Simulation summary

DFT (r2SCAN) run on Ho2Fe2Si2C [C2/m] finished: atomic volume = 15.4 Å3/atom
r2SCAN+rVV10 run on NdFeTe3 [P4/nmm, tetragonal] finished: atomic volume = 28.9 Å3/atom
DFT (r2SCAN) run on CuGaO [C2/m, monoclinic] finished: atomic volume = 11.4 Å3/atom
DFT (r2SCAN) run on Ca2RhSi [Pmc2_1, orthorhombic] finished: atomic volume = 24.0 Å3/atom
DFT (r2SCAN) run on Ag3Ni2O6 [P6_3/mcm, hexagonal] finished: atomic volume = 11.6 Å3/atom
r2SCAN+U run on SrMn(CO3)2 [P2_1/c, monoclinic] finished: atomic volume = 12.2 Å3/atom
r2SCAN+U run on KSrCl3 [Pnma, orthorhombic], nonmagnetic calculation finished: atomic volume = 31.7 Å3/atom
r2SCAN+U run on RhOF [Pmn2_1, orthorhombic] finished: atomic volume = 11.1 Å3/atom
DFT (r2SCAN) run on VWO4 [Pbcn, orthorhombic] finished: atomic volume = 10.5 Å3/atom
r2SCAN+rVV10 run on GaSb3O6 [P63/mcm] finished: atomic volume = 19.5 Å3/atom
r2SCAN+rVV10 run on Pb2TiO5 [Aea2, orthorhombic] finished: atomic volume = 13.5 Å3/atom
DFT (r2SCAN) run on HgAu2In4Te8 [P-42m, tetragonal] finished: atomic volume = 35.3 Å3/atom
DFT (r2SCAN) run on SrCaMoO5 [I4/mmm] finished: atomic volume = 14.6 Å3/atom
DFT (r2SCAN) run on Ti4FeCoPd3Sn4 [P4_2mc, tetragonal] finished: atomic volume = 18.0 Å3/atom
r2SCAN+U run on CuCoF3 [P2_1/c, monoclinic] finished: atomic volume = 11.6 Å3/atom
r2SCAN+rVV10 run on Y2ZnNiSe5 [R3m, rhombohedral] finished: atomic volume = 24.8 Å3/atom
r2SCAN+rVV10 run on Sc3TiMnP5 [P6_3/mmc, hexagonal] finished: atomic volume = 17.3 Å3/atom
r2SCAN+U run on SrCu2O3 [Cmmm, orthorhombic] finished: atomic volume = 13.2 Å3/atom
r2SCAN+rVV10 run on Co2RuSb4 [C2/m] finished: atomic volume = 18.3 Å3/atom
DFT (r2SCAN) run on Cr2ReO6 [P4_2/mnm, tetragonal] finished: atomic volume = 10.2 Å3/atom; vs expt.: volume 10.22 Å³/atom (diffraction)
DFT (r2SCAN) run on V2NiH6 [Immm] finished: atomic volume = 6.3 Å3/atom
r2SCAN+rVV10 run on AuAl2TiS5 [Pc, monoclinic] finished: atomic volume = 19.2 Å3/atom
r2SCAN+rVV10 run on MoMn3As3 [C2/m, monoclinic] finished: atomic volume = 16.2 Å3/atom
r2SCAN+rVV10 run on TaBF8 [P2_12_12_1, orthorhombic] finished: atomic volume = 12.8 Å3/atom
DFT (r2SCAN) run on Mg2TaO4 [I4_1/amd, tetragonal] finished: atomic volume = 10.9 Å3/atom
vdW-DF-cx run on CoRhBi [I-4m2, tetragonal] finished: atomic volume = 18.1 Å3/atom
DFT (r2SCAN) run on Nb3Cr2In [Fd-3m] finished: atomic volume = 17.4 Å3/atom
r2SCAN+rVV10 run on Ga2TiS5 [Pnma] finished: atomic volume = 20.9 Å3/atom
DFT (r2SCAN) run on ZrNiCu2 [Pmmn, orthorhombic] finished: atomic volume = 13.7 Å3/atom
r2SCAN+rVV10 run on LaRuSi [P4/nmm, tetragonal] finished: atomic volume = 21.2 Å3/atom; vs expt.: volume 20.92 Å³/atom (diffraction)
DFT (r2SCAN) run on La2TcC2 [Pnma, orthorhombic] finished: atomic volume = 19.3 Å3/atom
r2SCAN+U run on Cr2OsO6 [P42/mnm] finished: atomic volume = 10.2 Å3/atom